Simulation summary

r2SCAN run on phosphorus(V) nitride (space group #14) finished: formation energy = -0.40 eV per atom; vs experiment: P3N5 (phase not stated): formation enthalpy -71.4 kcal/mol (relative to white phosphorus)
r²SCAN+rVV10 run on Ge₂TeS₆ (space group #3) finished: net spin moment = 0.00 μB per atom
r²SCAN+U run on RbU₂O₆ (space group #99) finished: formation energy = -3.14 eV per atom
r²SCAN+rVV10 run on Rh₂OS₂ (space group #60) finished: calculated band gap = 0.57 eV
r2SCAN run on VRu2B (space group P21/m) finished: crystallographic density Dx = 9.71 g/cm³, energy relative to competing phases = 50 meV/atom, cohesive energy = 6.27 eV per atom
r2SCAN run on Ti₄CoIr (space group #156) finished: volume = 15.0 Å³ per atom
PBEsol+DMFT at 600 K with a fixed double counting run on Fe₂AlSi (space group #4), double counting: fixed, bands: pbesol, kelvin: 600 finished: share of the density of states projected onto magnetic ions at the poorer gap edge in dynamical mean-field theory (0 if there is no gap or a wide band sets it) = 0.00 %
r2SCAN run on Ba₄Nb₄O₁₁ (space group #123) finished: shear modulus of elasticity = 88 GPa, modulus of elasticity = 223 GPa
r2SCAN run on Li₂Ba₂Se₃ (space group #55), no spin finished: crystallographic density Dx = 4.59 g/cm³, cohesive energy = 4.02 eV per atom
r²SCAN+rVV10 run on In₂SnO₅ (space group #62) finished: net spin moment = 0.00 μB per atom
r2SCAN run on TaCo₃B₂ (space group #194) (remark: the magnetic order is undecided) finished: maximum atomic magnetic moment μ_max = 0.75 Bohr magnetons, magnetisation μ0M = 0.12 T, abs(P(EF)) = 22 %, ferromagnetic stabilization energy relative to the lowest competing magnetic order = 3 meV per magnetic atom
r2SCAN run on Sr2Al6O11 (space group Pnnm) finished: formation energy = -3.33 eV per atom
r2SCAN run on Ti₂Nb₇MoTe₁₂S₄(101̄0) (space group #187) finished: specific surface energy = 0.67 J/m2
r²SCAN+rVV10 run on BiHg₃Se₃SBr(0001) (space group #186), another cut (remark: may be polar) finished: specific surface energy = 0.34 J/m2
r²SCAN+rVV10 run on LuVBi₂ (space group #107) finished: volume = 26.1 Å³ per atom
r²SCAN+U run on bixbyite Ti2O3 (space group Ia-3) finished: volume = 11.1 Å³ per atom; vs experiment: Ti2O3 (R-3c): volume 10.44 Å³/atom (diffraction)
r2SCAN run on orthorhombic calcium metaplumbate finished: volume = 13.7 Å³ per atom
r2SCAN run on Hf₃BN₅ (space group #10) finished: crystallographic density Dx = 9.86 g/cm³, energy relative to competing phases = 112 meV/atom, cohesive energy = 7.12 eV per atom, electronic DOS g(EF) = 0.08 per eV per atom
r2SCAN run on Co₇H(0001) (space group #166) finished: specific surface energy = 1.13 J/m2
r2SCAN run on Ti₂Si₅ (space group #2) finished: volume = 14.8 Å³ per atom
r2SCAN run on Sc₁₅Ru₁₆N₁₅ (space group #143), no spin finished: volume = 12.4 Å³ per atom
r2SCAN run on Pb₃Os₂O₈ (space group #3) finished: volume = 14.8 Å³ per atom
a fit to the RPA's screening (on r²SCAN's bands) run on Tl2Hg2Cd4Te7 (space group Cm) finished: inverse screening length = 1.12 Å⁻¹
r2SCAN run on CrRuO₄ (space group #14) finished: crystallographic density Dx = 5.92 g/cm³, energy relative to competing phases = 13 meV/atom, cohesive energy = 5.21 eV per atom, electronic DOS g(EF) = 0.20 per eV per atom